First-principles data

Ga16La8O35Se in C2/m / r²SCANh / formation energy from the elements: -2.56 eV/atom
AuInO2 in R-3m / DFT (r2SCAN) / formation energy from the elements: -1.17 eV/atom
ZrHf24Si7O64 in P-42m / DFT (r2SCAN) / formation energy from the elements: -3.61 eV/atom
Al2K3F9 in P6_3/m / r²SCAN+rVV10 / formation energy from the elements: -3.56 eV/atom
aluminum tantalate in I4_1md / hybrid DFT (HSE06) / formation energy from the elements: -3.00 eV/atom
W2Sb4O13 in P1 / r²SCANh / formation energy from the elements: -1.72 eV/atom
Al16AgO24 in C2/m / DFT (r2SCAN) / formation energy from the elements: -3.13 eV/atom
Pt8Al in P-31m / DFT (r2SCAN) / formation energy from the elements: -0.32 eV/atom
BiLa3O3 in Pnnm, spin-restricted / DFT (r2SCAN) / formation energy from the elements: -3.04 eV/atom
LuSBr in Pmmn / hybrid DFT (HSE06) / formation energy from the elements: -2.19 eV/atom
cobalt chromite spinel / hybrid DFT (HSE06) / formation energy from the elements: -2.20 eV/atom [experiment: formation enthalpy = -1430 kJ/mol (298 K, thermochemical tables)]
ordered Ba0.8Ca0.2O in R-3m / r²SCAN+rVV10 / formation energy from the elements: -2.87 eV/atom